First-principles data

monoclinic WMoO6 (tungsten molybdenum oxide) (#6)
functional: rev-vdW-DF2
volume: 13 Å³ per atom

trigonal TiMo3C2N2 (#164)
functional: MACE-MPA-0 (machine-learned potential)
volume: 10 Å³ per atom

monoclinic Si5Ge11 (#6)
functional: GFN1-xTB (tight binding)
volume: 24 Å³ per atom

cubic ReSTe (#216)
functional: PET-MAD-S 1.6 (machine-learned potential)
volume: 21 Å³ per atom
experimental value: volume = 21.19 Å³/atom (diffraction)

rhombohedral HfTaSi2 (hafnium tantalum silicide) (#166)
functional: GGA-PBEsol
volume: 18 Å³ per atom

D019 NbCo3
functional: SevenNet-0 (machine-learned potential)
volume: 12 Å³ per atom

hexagonal Y4P2S3 (#187)
functional: GGA-PBEsol
volume: 24 Å³ per atom

monoclinic ScTaO4 (scandium orthotantalate) (#4)
functional: MACE-MPA-0 (machine-learned potential)
volume: 11 Å³ per atom